Calculated properties

Zn₂CdMgO₄ in Pm, #6; MACE-MPA-0 (machine-learned potential); atomic volume 13 Å3/atom
Ni₃Co in I4/mmm, #139, +1% uniaxial deformation along [001]; MACE-MPA-0 (machine-learned potential); atomic volume 11 Å3/atom
half-Heusler LiMgBi in F-43m; PET-OMat-S (machine-learned potential); atomic volume 27 Å3/atom
Zn₆CdMgO₈ in Cm, #8, +0.5% (001) biaxial strain; MACE-MPA-0 (machine-learned potential); atomic volume 13 Å3/atom
cubic perovskite potassium bismuthate; LDA; atomic volume 15 Å3/atom
defect chalcopyrite mercury gallium selenide; PBEsol; atomic volume 25 Å3/atom
ordered Mg₀.₅Hg₀.₅S in P4̄m2, #115; PBE+D4; atomic volume 24 Å3/atom
γ-TiAl in P4/mmm; r2SCAN; atomic volume 16 Å3/atom
wurtzite CdTe in P63mc; PBEsol; atomic volume 34 Å3/atom [experiment: CdTe (F-43m): volume = 34.01 Å³/atom (diffraction)]
InYN₂ in P2₁/m, #11, +1.5% (010) biaxial strain; SevenNet-0+D3(BJ) (machine-learned potential); atomic volume 14 Å3/atom
Al₂PBi in R3̄m, #166; SevenNet-l3i5 (machine-learned potential); atomic volume 21 Å3/atom
SnZrSr₂O₆ in P4/mmm, #123; PBEsol; atomic volume 14 Å3/atom
TaWSe4 in P-6m2; rev-vdW-DF2; atomic volume 21 Å3/atom
Bi₄Mg₄YbCa in C2/m, #12; SevenNet-0 (machine-learned potential); atomic volume 31 Å3/atom
CrHf₄N₅ in I4/m, #87, -1% (001) biaxial strain; MACE-MPA-0 (machine-learned potential); atomic volume 11 Å3/atom
hP12-tungsten diboride in P6₃/mmc, #194; PBEsol; atomic volume 9 Å3/atom [experiment: volume = 8.91 Å³/atom (diffraction)]